First-principles data

Compound, Space group, System, Theory, Remark, Result, experiment
C₂ZnN₂S₂, C2/m, at 0.5 GPa, DFT-LDA, -, calculated smallest direct gap 2.063 eV, -
Al₆Se₅S, P3m1, +3% biaxial strain parallel to (0001), DD-PBE0, -, calculated smallest direct gap 2.483 eV, -
carbon dioxide, Pbcn, -, PBEsol+D3(BJ), -, calculated smallest direct gap 7.904 eV, -
Sr2HFBr2, P-4m2, on the lattice of Ba2HFBr2, hybrid DFT (HSE06), -, calculated smallest direct gap 5.118 eV, -
Sn₂As₂Se₅, P3̄m1, +4.5% [11̄00]/[0001] shear strain, HSE06+D3, -, calculated smallest direct gap 0.583 eV; strain energy per atom 1.547 meV per atom; shear stress 0.340 GPa, -
BaCu4Se3, Cmcm, "+3% biaxial strain in the (100) plane, other dimensions held", BEEF-vdW, doubtful: the gap is so narrow that the bands may be crossed or inverted, calculated smallest direct gap 0.065 eV, -
RbPbRhF6, F-43m, -, hybrid DFT (HSE06), -, calculated smallest direct gap 4.049 eV, -
C₂HgN₂Se₂, P2₁/c, under uniaxial strain of -1% in the [010] direction, HSEsol, -, calculated smallest direct gap 3.300 eV, -
arsenic dioxide, C2/m, -, HSE06+D3, -, calculated smallest direct gap 4.130 eV, -
Ba₂Pd₂TeSeO₁₂, C2, in the Ca₂Pd₂TeSeO₁₂ lattice, DFT (PBEsol), -, calculated smallest direct gap 1.625 eV, -
In6S7, P21/m, -, hybrid DFT (HSE06), -, calculated smallest direct gap 0.827 eV, "band gap 0.64 eV (single crystal, electrical conductivity and Hall coefficient against temperature)"
YLiO2, P63/mmc, -, GW (G₀W₀@PBE), -, calculated smallest direct gap 4.987 eV, -
Ge2As2Te5, P-3m1, "+1.5% uniaxial strain along [0001], other dimensions held", hybrid DFT (HSE06), -, calculated smallest direct gap 0.663 eV, -
Lu₂C₂N₄O, C2/c, -, HSE12, -, calculated smallest direct gap 5.553 eV, -
Al₃BP₄, R3m, -, rSCAN, -, calculated smallest direct gap 1.431 eV, -
SnMgSe₂, Pmmn, -, vdW-DF3-opt2, -, calculated smallest direct gap 0.919 eV, -
AgAlGeS₄, I4̄, under uniaxial strain of -2% in the [001] direction, hybrid DFT (HSE06), -, calculated smallest direct gap 3.470 eV; orientationally averaged effective hole mass (harmonic average) 1.167 m_0; median photon energy of the optical transitions 6.918 eV, -
C₃₈H₄₀Cl₆N₆O₂S₂, P1̄, -, HSE06+D3(BJ), -, calculated smallest direct gap 1.043 eV; orientationally averaged effective hole mass (harmonic average) 0.966 m_0, -
In₅As₃S₃, Pmm2, +2.4% biaxial strain parallel to (010), PBE0, -, calculated smallest direct gap 1.590 eV, -
Ba₂ZrSnO₆, P4/mmm, -, DFT (PBEsol), -, calculated smallest direct gap 2.615 eV, "BaZr0.5Sn0.5O3 (alloy, Pm-3m): band gap 4.2 eV (UV-vis diffuse reflectance at room temperature)"
HfTiNi2Si2, R3m, "-1.5% biaxial strain in the (0001) plane, other dimensions held", DD-r²SCANH, -, calculated smallest direct gap 1.446 eV, -
MgCdS2, Cm, -, hybrid DFT (HSE06), -, calculated smallest direct gap 3.167 eV, -
CsMg₂Zn₂As₃, Pmmm, -, TASK, -, calculated smallest direct gap 1.831 eV, -
C4H4O2, P21, "+3% biaxial strain in the (001) plane, other dimensions held", DD-RSH-CAM, -, calculated smallest direct gap 7.776 eV, -
Pb₆STe₅, C2/m, -, DFT (r2SCAN), -, calculated smallest direct gap 0.908 eV, -
NaLiZnO₂, P3m1, -, hybrid DFT (HSE06), -, calculated smallest direct gap 3.378 eV; orientationally averaged effective hole mass (harmonic average) 1.175 m_0, -
LuScCu₂O₂Se₂, P4mm, under uniaxial strain of -1.5% in the [110] direction, mBJ, -, calculated smallest direct gap 2.137 eV, -
Li₂CuSbS₄, Pc, -1% biaxial strain parallel to (001), DFT-LDA, -, calculated smallest direct gap 0.956 eV, -
La₆UO₁₂, R3̄, -, HISS, -, calculated smallest direct gap 4.571 eV; orientationally averaged effective hole mass (harmonic average) 3.517 m_0, -
C₆H₆N₂O₄S, Cc, +0.75% [001]/[010] shear strain, r²SCAN+D3(BJ), -, calculated smallest direct gap 2.924 eV, -
tin monoxide, I4/m, -2.4% biaxial strain parallel to (100), hybrid DFT (HSE06), -, calculated smallest direct gap 1.569 eV, unstrained SnO (P4/nmm): smallest direct gap 2.27 eV
C₉H₁₁ClN₂O, P1̄, at 1 GPa, HSE06+D3, -, calculated smallest direct gap 3.694 eV, -